Calculated properties

formula	symmetry	case	functional	remark	result	measured
NiAs-type MoN	P63/mmc	-	r2SCAN	-	density of states within about 0.2 eV of the Fermi energy 0.846 states/eV per atom	-
perovskite TlMnF$_{3}$	-	uniaxially strained by +2.25% along [001]	r2SCAN	-	D$_{calc}$ 6.878 g/cm³; mean distance to the closest neighbouring atom 2.287 angstrom; minimum distance from Tl to its nearest neighbors 2.971 angstrom; maximum distance from Tl to its first-shell neighbors 3.015 angstrom; average strain perpendicular to the loading direction -0.637 %	unstrained TlMnF3 (cubic perovskite, Pm-3m): density = 6.79 g/cm³
ordered ZnS$_{0.5}$Se$_{0.5}$	#156	-	HSE06@PBE	-	theoretical E$_{gap}$ 2.5 eV	-
BaSrZrSnO6	F-43m	+1% biaxial strain in the (001) plane	LDA	-	volume 14 Å3/atom	-
RuNiSi$_{4}$	#123	-	PET-OMat-S (machine-learned potential)	-	bulk elastic modulus 152 GPa	-
ordered MoS0.25Se0.25Te1.5	-	isolated sheet	LDA	doubtful	electron work function 5.0 eV	-
HfV$_{4}$C$_{3}$	#194	5 GPa	r2SCAN	-	cell parameter a 2.922 angstrom; c-axis length 23.67 angstrom; D$_{calc}$ 7.936 g/cm³; mean distance to the closest neighbouring atom 2.140 angstrom	-
Pb$_{2}$ZrTiO$_{6}$	#25	+0.75% isotropic strain within the (010) plane	PBEsol	-	total energy per atom referenced to zero strain 0.887 meV atom⁻¹; half-trace of the in-plane stress tensor (compression negative) 1.362 GPa	-
LiSr$_{3}$SbO$_{6}$	#167	-	SevenNet-l3i5 (machine-learned potential)	-	VRH shear modulus G 45.76 GPa; isotropic Young's modulus in the Voigt–Reuss–Hill (VRH) scheme 117.1 GPa; elastic stiffness coefficient c$_{11}$ 158.7 GPa; elastic stiffness coefficient c$_{12}$ 70.67 GPa; elastic stiffness coefficient c$_{13}$ 40.81 GPa; elastic stiffness coefficient c$_{33}$ 172.9 GPa	-
Ge$_{2}$SiN$_{4}$	#9	+1.2% [100]/[010] shear strain	PBE	-	m$_{e}$* 0.29 m_0	-
GeSiN2O	P21	-	PBEsol	-	minimum optical phonon frequency ω$_{min}$ at the Γ point (imaginary modes negative) 157.4 cm^-1; average high-frequency dielectric constant 3.712; directionally averaged long-wavelength refractive index 1.927	-
Eu2GaAl3	R-3m	-1.5% biaxial strain in the (0001) plane	PBEsol	-	(0001) out-of-plane strain 0.806 %	-
ZnGeN$_{2}$	#160	-0.8% isotropic strain within the (0001) plane	PBE	-	total energy per atom referenced to zero strain 1.606 meV atom⁻¹; half-trace of the in-plane stress tensor (compression negative) -2.688 GPa	-
zinc-blende ZnS	-	-	Stillinger-Weber (force field)	-	bulk elastic modulus 79 GPa	bulk modulus = 77.1 GPa (sphalerite, 298 K, adiabatic, from single-crystal constants)
SnWO5	Cc	-1% uniaxial strain along [010]	r2SCAN	-	volume 12 Å3/atom	-
bcc Ag	-	-	PBE	-	cell parameter a 3.301 angstrom; D$_{calc}$ 9.963 g/cm³; mean distance to the closest neighbouring atom 2.858 angstrom	Ag (cubic close-packed, Fm-3m): density = 10.5 g/cm³
GaB4N4P	R3m	-	PET-OMat-S (machine-learned potential)	-	bulk elastic modulus 237 GPa	-
ordered Mg$_{0.5}$Cd$_{0.5}$Te	#156	-	HSE06@PBE	-	theoretical smallest valence-to-conduction band gap at the same k-point 1.946 eV	-
V$_{2}$MoN$_{3}$	#71	in the Ti$_{2}$MoN$_{3}$ lattice	PBE	-	mean distance to the closest neighbouring atom 2.100 angstrom; mean distance d$_{avg}$ of the 6 nearest atoms from the V site 2.116 angstrom	-
hexagonal close-packed Ir	-	+2% (0001) biaxial strain, out-of-plane dimension fixed	GFN1-xTB (tight binding)	-	minimum optical phonon frequency ω$_{min}$ at the Γ point (imaginary modes negative) 59.41 cm^-1	-
Mg$_{2}$Zn$_{5}$O$_{7}$	#160	-	PBE	-	reciprocal of the direction-averaged inverse hole effective mass 0.762 m_0	-
CsCl-type TiNi	-	7.5 GPa	PBEsol	-	volume 13 Å3/atom	TiNi (P21/m) at ambient pressure: volume = 13.70 Å³/atom (diffraction)
cristobalite-type BPO$_{4}$	-	-	PBE	-	theoretical smallest valence-to-conduction band gap at the same k-point 7.647 eV	-
BaCoNiAs2	I-4m2	-	LDA	-	theoretical E$_{gap}$ 0.0 eV	-
LuAgSe$_{2}$	#19	+2.4% strain along [100], no Poisson relaxation	r2SCAN	-	mean distance to the closest neighbouring atom 2.747 angstrom; minimum distance from Se to its nearest neighbors 2.719 angstrom; maximum distance from Se to its first-shell neighbors 2.850 angstrom	-
SrTaTe$_{3}$	#194	-	PBEsol	-	density of states within about 0.2 eV of the Fermi energy 0.451 states/eV per atom	-
ordered Zr$_{0.25}$Ti$_{0.75}$N	#65	uniaxially strained by +3% along [100]	r2SCAN	-	cell parameter a 6.338 angstrom; unit-cell parameter b 12.17 angstrom; c-axis length 4.326 angstrom; D$_{calc}$ 5.789 g/cm³; mean distance to the closest neighbouring atom 2.143 angstrom; minimum distance from Zr to its nearest neighbors 2.163 angstrom	-
ScBa$_{2}$NbO$_{6}$	#123	-	PBEsol	-	volume 14 Å3/atom	-
B$_{5}$N$_{3}$As$_{2}$	#44	-	PET-OMat-S (machine-learned potential)	-	VRH shear modulus G 163.8 GPa; isotropic Young's modulus in the Voigt–Reuss–Hill (VRH) scheme 384.8 GPa; ν (Hill average) 0.175; longitudinal sound velocity v$_{l}$ (polycrystalline) 9.431 km s⁻¹; aggregate shear-wave velocity V$_{S}$ 5.921 km s⁻¹; elastic-constant Debye temperature T$_{D}$ 942.2 K	-
RuIrSi$_{2}$	#4	-	MACE-MPA-0 (machine-learned potential)	-	bulk elastic modulus 281 GPa	-
ordered Cd$_{0.875}$Zn$_{0.125}$Se	#156	-	PET-OMat-S (machine-learned potential)	-	formation energy from the elements -0.6 eV/atom	-
Bi$_{2}$FeAlO$_{6}$	#148	-2% isotropic strain within the (0001) plane	PBE	doubtful	theoretical E$_{gap}$ 0.7 eV	-